[B3LYP] RbTi2(PO4)3 (R-3c): incompressibility = 128 GPa [experimental value: bulk modulus = 104 GPa (R-3c, single crystal, high-pressure single-crystal XRD)]
[r2SCAN+D4] bismuth zinc oxyborate (Pba2): atomic volume = 12.1 Å³ per atom [experimental value: volume = 12.13 Å³/atom (293 K, diffraction)]